Computed values

According to RPBE, Sc₂Ag₅Al (R-3m, No. 166) has a calculated band gap E_g of 0.00 eV.
At the DFT-PBEsol level, Si₆Ge₅Sn (P3m1, No. 156) (uniaxial strain ε = -1% along [0001]) shows a volume of 22.1 A^3/atom.
According to DFT (LDA), CoRu2Si6 (Immm) has an electronic density of states near the Fermi level (within about 0.2 eV) of 0.325 states/eV per atom.
At the RPBE level, RuCoIrNiSi8 (Pmm2) (remark: doubtful: it includes the strain energy of another functional's geometry) shows an E_f of -0.37 eV atom⁻¹.
According to SevenNet-l3i5 (machine-learned potential), Mg₂GeZnO₄ (P4mm, No. 99) (lattice fixed to that of Mg₂CdZnO₄) has a minimum optical phonon frequency ω_min at the Γ point (imaginary modes negative) of -223.8 cm-1.
At the HSE06@PBE level, GeSi₅N₈ (Pm, No. 6) shows a calculated min. direct gap of 5.787 eV.
According to MS2, a free-standing 2D crystal of Ge₄Te₃S (biaxial strain ε_∥ = +0.8%) has a VBM depth below vacuum of 4.50 eV.
According to PET-MAD-S 1.6 (machine-learned potential), Si₃Ge₃N₈ (Pm, No. 6) has an E_f of -0.74 eV atom⁻¹.
At the DFT-PBE level, thallium(I) fluoride (F-43m, No. 216) shows a mass density of 6.388 g/cm³, a mean NN distance of 2.662 Å, an a of 6.147 Å and a mean distance between the fluorine site and the 4 closest atoms of 2.662 Å. In experiments on TlF (Pbcm), the density is 8.23 g/cm³ (277 K).
At the PET-MAD-S 1.6 (machine-learned potential) level, K2TaNbO6 (Pm) (-0.75% biaxial strain in the (001) plane) (remark: without LO-TO splitting) shows a highest phonon wavenumber at q = 0 (without LO–TO splitting) of 783 cm-1.
At the MACE-MPA-0 (machine-learned potential) level, Bi2AlFeO6 (R3) (remark: not the ground state) shows a bulk modulus K of 105 GPa.
At the revTPSS level, tin (P6₃/mmc, No. 194) shows an electronic density of states near the Fermi level (within about 0.2 eV) of 0.054 states/eV per atom.
According to MACE-MPA-0 (machine-learned potential), Pb₃Ti₂SnO₉ (Cm, No. 8) (+1.5% isotropic strain within the (001) plane) has a strain energy of 3.223 meV atom⁻¹ and an average in-plane stress (σ_xx + σ_yy)/2 (tensile > 0) of 2.255 GPa.
At the WC level, α-NaOH (Cmcm) (-1.5% uniaxial strain along [100]) shows an electron effective mass of 0.49 mₑ.
According to DFT-PBEsol, AlCu (R-3m, No. 166) has an E_f of -0.11 eV atom⁻¹. As measured, AlCu (η2, C2/m) has a formation enthalpy of -39.9 kJ/mol.
At the DFT-PBEsol level, Li₄ZrTiSi₂O₁₀ (P4mm, No. 99) (+1.2% isotropic strain within the (001) plane) shows a hole conductivity effective mass (directional harmonic mean) of 1.502 mₑ, a strain energy of 1.748 meV atom⁻¹ and an average in-plane stress (σ_xx + σ_yy)/2 (tensile > 0) of 2.257 GPa.
At the DFT-PBEsol level, CdHgZn₂S₄ (Cm, No. 8) (-1% isotropic strain within the (100) plane) shows an a of 13.38 Å, a b-axis lattice constant of 3.910 Å, a unit-cell edge length c of 6.762 Å, a mass density of 5.450 g/cm³, a mean NN distance of 2.365 Å and a minimum first-shell coordination distance d_min of Hg of 2.498 Å.
At the PET-MAD-S 1.6 (machine-learned potential) level, rock-salt scandium mononitride shows a volume of 11.2 A^3/atom. In experiments on it, the volume is 11.39 Å³/atom (diffraction).
At the RPBE level, Ga5AlNSb5 (Cm) shows an E_f of -0.03 eV atom⁻¹.
According to DFT-r2SCAN, GaAl₄PAs₄ (R3m, No. 160) (+1% isotropic strain within the (0001) plane) has a strain energy of 2.464 meV atom⁻¹ and an average in-plane stress (σ_xx + σ_yy)/2 (tensile > 0) of 1.730 GPa.
At the DFT-PBEsol level, Mn2SSe (C2/m) (+0.8% uniaxial strain along [001]) (remark: doubtful: the gap is so narrow that the bands may be inverted) shows an electron effective mass of 0.80 mₑ.
At the HSEsol level, SrAl₂SnO₆ (Imm2, No. 44) shows a calculated band gap E_g of 2.71 eV.
At the PBE+D3(BJ) level, stannous oxide (Pmn2₁, No. 31) shows an ε(0) of 15.1. Measurements on SnO (tP4, P4/nmm) find a static permittivity of 9.72.
According to DFT-PBEsol, In₂NP (R3m, No. 160) has an electronic density of states near the Fermi level (within about 0.2 eV) of 0.128 states/eV per atom.
According to DFT-PBE, W₂Al (P4₂/mnm, No. 136) has an electronic density of states near the Fermi level (within about 0.4 eV) of 0.529 states/eV per atom, a G_Hill of 122.2 GPa, an isotropic Young's modulus in the Voigt–Reuss–Hill (VRH) scheme of 312.5 GPa, a C11 of 418.9 GPa, a C12 of 173.4 GPa and a C13 of 112.5 GPa.
At the rSCAN level, gamma-silicon nitride (Fd-3m, No. 227) (remark: doubtful: it includes the strain energy of another functional's geometry) shows an E_f of -1.18 eV atom⁻¹. When Si3N4 (Fd-3m) is measured, the formation enthalpy is -776 kJ/mol (powder, oxide melt drop solution calorimetry).
According to DFT (LDA), LiFe₆P₄ (P-6m2, No. 187) (remark: doubtful: it relaxed to a cell whose proportions differ from the given one's by over 8%) has an electronic density of states near the Fermi level (within about 0.4 eV) of 1.006 states/eV per atom and a largest on-site spin moment of 0.000 Bohr magnetons.
According to DFT-PBEsol, In₆PSb₅ (P-4m2, No. 115) (remark: doubtful: it includes the strain energy of another functional's geometry) has an E_f of -0.07 eV atom⁻¹.
At the MACE-MPA-0 (machine-learned potential) level, LuIn₂GaO₆ (R3, No. 146) shows an E_f of -2.29 eV atom⁻¹.
According to PBE+U, AgMnAsO₄ (P-1, No. 2) has an a of 6.119 Å, a b-axis lattice constant of 6.878 Å and a unit-cell edge length c of 10.11 Å.
At the DFT-PBEsol level, InGa₄AsSb₄ (R3m, No. 160) (-1% isotropic strain within the (0001) plane) shows a calculated band gap E_g of 0.00 eV.
According to optB88-vdW, CaSrF₄ (R-3m, No. 166) (remark: without LO-TO splitting) has a highest phonon wavenumber at q = 0 (without LO–TO splitting) of 339 cm-1.